Calculated properties

When orthorhombic MgAgN (No. 62) (-1.6% uniaxial strain along [100]) is calculated with PBE, the electronic density of states near the Fermi level (within about 0.4 eV) is 0.156 states/eV per atom. When monoclinic AuInSn (No. 8) (+3% biaxial strain in the (001) plane) is calculated with LDA, the calculated VBM–CBM gap is 0.00 eV. When La5ScO9 (Cm) is calculated with PBEsol, the V/N is 15.5 Å³ per atom. We ran PW91 on CaBi3 (Pm-3m) (on the lattice of BaBi3) (remark: doubtful) and found that its electronic density of states near the Fermi level (within about 0.2 eV) is 0.501 states/eV per atom and its avg. Fermi velocity v<sub>F</sub> is 8.940 10⁵ m/s. When CoGaSn (I4mm) is calculated with PBEsol, the ρ is 8.148 g/cm^3, the ⟨d<sub>NN</sub>⟩ is 2.544 Å, the unit cell dimension a is 2.930 Å, the length of lattice vector c is 11.74 Å and the mean distance d<sub>avg</sub> of the 12 nearest atoms from the Co site is 2.706 Å. When cubic Rb<sub>4</sub>VS<sub>4</sub> (No. 215) is calculated with revPBE (remark: doubtful: it includes the strain energy of another functional's geometry), the heat of formation is -1.01 eV atom⁻¹. When tetragonal WMoO<sub>6</sub> (No. 85) (+2.4% biaxial strain in the (001) plane) is calculated with PBEsol, the mean in-plane stress (negative in compression) is 2.418 GPa. We ran EAM (force field) on α-titanium (No. 194) (+0.75% uniaxial strain along [0001]) and found that its V/N is 17.7 Å³ per atom. In experiments on unstrained Ti (P63/mmc), the volume is 17.66 Å³/atom (diffraction). We ran PBEsol+D3 on tetragonal MgSnO<sub>2</sub> (No. 99) (remark: doubtful) and found that its harmonic mean of the directional hole effective masses is 1.662 m_0. When orthorhombic MnFePd<sub>3</sub>Ni<sub>3</sub> (No. 47) is calculated with PBEsol, the V/N is 12.5 Å³ per atom. We ran PET-MAD-S 1.6+D3(BJ) (machine-learned potential) on WO2 (P63/mmc) and found that its bulk elastic modulus is 90 GPa. When Lu2ScAlO6 (P4/mmm) is calculated with PBE, the calculated VBM–CBM gap is 2.60 eV. When rhombohedral Zr<sub>2</sub>Nb<sub>3</sub>C<sub>2</sub>N<sub>3</sub> (No. 160) (+2% biaxial strain in the (11-20) plane, other dimensions held) is calculated with LDA, the electronic density of states near the Fermi level (within about 0.2 eV) is 0.360 states/eV per atom. We ran PET-OMat-S (machine-learned potential) on CaTi2O4 (Cmcm) (+0.8% uniaxial strain along [010]) and found that its V/N is 11.0 Å³ per atom. Experimentally, unstrained CaTi2O4 (Cmcm) has a volume of 10.87 Å³/atom (diffraction). When trigonal Mo<sub>2</sub>Ru<sub>2</sub>CAs<sub>3</sub> (No. 156) is calculated with PBE, the V/N is 14.3 Å³ per atom. When monoclinic Hf<sub>2</sub>ZrTiS<sub>8</sub> (No. 10) (-3% biaxial strain in the (001) plane) is calculated with GLLB-SC (remark: doubtful), the electron band mass is 0.50 m_0. When orthorhombic zirconium ruthenium phosphide (ZrRuP) (No. 62) (-0.5% uniaxial strain along [001]) is calculated with r²SCAN, the V/N is 15.2 Å³ per atom. We ran PBEsol on tetragonal Al<sub>5</sub>N<sub>3</sub>As<sub>2</sub> (No. 119) and found that its ρ is 3.768 g/cm^3, its ⟨d<sub>NN</sub>⟩ is 2.035 Å, its unit cell dimension a is 3.403 Å, its length of lattice vector c is 24.87 Å and its mean distance d<sub>avg</sub> of the 4 nearest atoms from the N site is 1.950 Å. We ran GW (G0W0@PBE) on Ge4SSe2Te (Pm) (-2% biaxial strain in the (001) plane) and found that its calculated lowest direct band-gap energy E<sub>dir</sub> is 0.816 eV. When trigonal GaAl<sub>2</sub> (No. 164) (+2.4% biaxial strain in the (0001) plane) is calculated with PBEsol, the unit cell dimension a is 2.933 Å. When tetragonal Tb<sub>2</sub>CoGa<sub>12</sub> (No. 125) is calculated with PBE, the V/N is 18.5 Å³ per atom. We ran LDA on LiAsI4 (C2/m) and found that its V/N is 30.8 Å³ per atom. We ran LDA on tetragonal NbTa (No. 123) (remark: without LO-TO splitting) and found that its ω<sub>max</sub>(Γ) is 198 cm^-1. When SrPbZrHfO6 (I-4) is calculated with r²SCAN (remark: doubtful), the electron band mass is 0.50 m_0. We ran r²SCAN on a sheet of Ga2TeSe (+2% uniaxial strain in its plane, at right angles to a shortest lattice vector) and found that its total energy per atom referenced to zero strain is 2.640 meV atom⁻¹ and its 2D uniaxial stress σ (positive in tension) is 1.331 N/m. When monoclinic SnPtS<sub>4</sub> (No. 10) (+1% biaxial strain in the (100) plane) is calculated with HSE06@PBE, the calculated VBM–CBM gap is 1.14 eV. We ran PBE+D3(BJ) on tetragonal BAlN<sub>2</sub> (No. 115) (-1.5% biaxial strain in the (001) plane, other dimensions held) and found that its calculated lowest direct band-gap energy E<sub>dir</sub> is 3.138 eV. We ran LDA on Ge5Si9 (R3m) (+0.75% uniaxial strain along [0001]) and found that its harmonic mean of the directional hole effective masses is 0.153 m_0, its total energy per atom referenced to zero strain is 0.633 meV atom⁻¹ and its applied uniaxial stress (σ > 0 for tension) is 1.282 GPa. We ran r²SCAN on monoclinic HfCo<sub>2</sub>PdSi<sub>4</sub> (No. 6) (remark: doubtful: it includes the strain energy of another functional's geometry) and found that its heat of formation is -0.33 eV atom⁻¹. When trigonal TiSiC<sub>2</sub> (No. 156) (+2% biaxial strain in the (0001) plane) is calculated with r²SCAN, the total energy per atom referenced to zero strain is 10.50 meV atom⁻¹ and the mean in-plane stress (negative in compression) is 7.446 GPa. We ran PBE+U on orthorhombic Sr<sub>6</sub>V<sub>3</sub>FeO<sub>14</sub> (No. 38) and found that its V/N is 13.1 Å³ per atom. When zinc-blende SnGe (+3% biaxial strain in the (001) plane, other dimensions held) is calculated with LDA, the electronic density of states near the Fermi level (within about 0.2 eV) is 0.043 states/eV per atom, the total energy per atom referenced to zero strain is 18.47 meV atom⁻¹ and the mean in-plane stress (negative in compression) is 3.308 GPa.